{"compound": "spinel Fe2MgO4", "method": "r²SCAN+U", "theoretical minimum direct band gap [eV]": 1.99}
{"compound": "MgBe2WN4", "space_group": "I-42m", "method": "HSE", "theoretical minimum direct band gap [eV]": 4.27}
{"compound": "Ca3NbO5", "space_group": "P1", "method": "r²SCAN", "theoretical minimum direct band gap [eV]": 0.89}
{"compound": "monoclinic GeO2", "space_group": "P21/c", "method": "HSE", "theoretical minimum direct band gap [eV]": 4.15, "crystallographic density Dx [g/cm³]": 6.33, "E_hull (compound itself excluded from the hull) [meV atom⁻¹]": 31, "observed": "GeO2 (phase not stated): density 4.228 g/cm³ (given as specific gravity); GeO2 (rutile, P42/mnm): band gap 4.68 eV (10 K, optical absorption)"}
{"compound": "InI", "space_group": "Cmcm", "method": "HSEsol", "theoretical minimum direct band gap [eV]": 1.48, "crystallographic density Dx [g/cm³]": 5.69, "E_hull (compound itself excluded from the hull) [meV atom⁻¹]": -56, "observed": "density 5.39 g/cm³ (orthorhombic, calculated from unit cell)"}
{"compound": "IrBaRa2O6", "space_group": "P-1", "method": "HSE", "theoretical minimum direct band gap [eV]": 1.95}
{"compound": "NaSbF6", "space_group": "Ia-3", "method": "HSE", "theoretical minimum direct band gap [eV]": 7.56}
{"compound": "ordered Hg0.2Zn0.8Se", "space_group": "P21", "method": "HSE", "theoretical minimum direct band gap [eV]": 1.87}